| Compound | Space group | System | Functional | Remark | Result | experimental value |
|---|---|---|---|---|---|---|
| thortveitite-type indium digermanate | C2/m | - | PBEsol | - | density 5.644 g/cm³; mean distance to the nearest neighbour 1.823 Å; lattice constant a 6.659 Å; lattice constant b 8.870 Å; lattice constant c 4.961 Å; β of the conventional cell 102.1 ° | a = 6.647, b = 8.773, c = 4.918 Å (300 K, X-ray diffraction, on the paper's own axes) |
| tetragonal CMoW | I-4m2 | - | PET-MAD-S 1.6 (machine-learned potential) | - | volume 12.4 Å³ per atom | - |
| rhombohedral SSb2SeTe | R3m | atomically thin sheet, 2-layer stack | PBE+D2 | doubtful | ionization potential 5.85 eV | - |
| tetragonal Al2GaInN4 | P-42m | neutral antisite Al on the In sublattice (AlIn), 32-atom supercell, elemental reference states | PET-MAD-S 1.6 (machine-learned potential) | - | formation energy -3.29 eV | - |
| rhombohedral metallic silver(11-20) surface | R-3m | film thickness 5.7 Å | WC | - | density of states within about 0.2 eV of the Fermi level 0.374 states/eV per atom | - |
| S2Se4Sn3 | - | atomically thin sheet | PBEsol | doubtful | ionization potential 6.21 eV | - |
| rutile germanium(IV) oxide | P4_2/mnm | - | r²SCAN | doubtful: it includes the strain energy of another functional's geometry | formation energy -1.86 eV per atom | formation enthalpy = -580.2 kJ/mol (crII, 298.15 K) |
| monoclinic AlGaIn2N4(010) surface | Cm | film thickness 8.4 Å | HSE06@PBE | - | electron affinity 4.35 eV | - |
| trigonal NiPt4Si5 | P3m1 | - | LAK | - | formation energy -0.42 eV per atom | - |
| hexagonal molybdenum monophosphide(11-20) surface | P-6m2 | film thickness 11.2 Å | PBEsol | - | work function 4.62 eV | - |
| beta-gallium sesquioxide(100) surface | C2/m | film thickness 11.9 Å | PBE | doubtful: it includes the strain energy of another functional's geometry | surface energy 0.43 J/m² | - |
| MgGeN2 | P3m1 | (11-20) surface, 4.9 Å film | HSE06 | - | theoretical smallest direct gap 1.925 eV | MgGeN2 (Pna21): band gap = 4.28 eV (film, optical transmittance) |
| rhombohedral CdS2Zn | R3m | neutral Cd-site vacancy (VCd), 28-atom supercell, elemental reference states | LDA | - | formation energy 3.61 eV | - |
| monoclinic Ge3S2Sb2SeTe3 | Cm | - | r²SCAN | - | formation energy -0.09 eV per atom | - |
| rhombohedral AgLiO6Ta2 | R3 | Sn-on-Ta substitution (SnTa) (site 1 of 2), substituted fraction x = 1/8 | r²SCAN | - | net spin moment of the cell 1 μB; largest spin moment on one atom 0.157 μB | - |
| orthorhombic B2CoFe3(110) surface | Fmm2 | film thickness 5.4 Å | PBE | - | net magnetic moment 1.28 μB per atom | - |
| tetragonal SiS2 | I-42d | (110) surface, 13.3 Å film | SevenNet-0 (machine-learned potential) | - | surface energy 0.52 J/m² | - |
| triclinic Al5AsP2Sb2 | P1 | - | WC | doubtful | mean electron effective mass 0.32 electron masses | - |
| NaCl-type gadolinium(III) nitride(001) surface | - | film thickness 19.7 Å | PBEsol | doubtful | density of states within about 0.2 eV of the Fermi level 0.034 states/eV per atom; spin polarisation near the Fermi level 72.70 % | - |
| HfNbC2 | R-3m | (10-10) surface, 5.5 Å film | PBE | doubtful: it includes the strain energy of another functional's geometry | surface energy 3.61 J/m² | - |
| Mo2S3Se | Pmn21 | - | PBE+D3(BJ) | - | lattice constant a 3.180 Å; lattice constant b 12.30 Å; lattice constant c 5.502 Å | - |
| orthorhombic InN2Sc | Pmm2 | neutral Sc-site vacancy (VSc) (site 1 of 3), 24-site supercell | PBEsol | - | mean outward shift of the defect site's first shell of neighbours 0.162 Å; largest shift of a host atom 0.173 Å | - |
| rhombohedral AlInN2 | R-3m | - | PBEsol | - | formation energy -0.64 eV per atom | - |
| In3AlGaP5 | Cm | (010) surface, 8.1 Å film | PBEsol | - | surface energy 0.76 J/m² | - |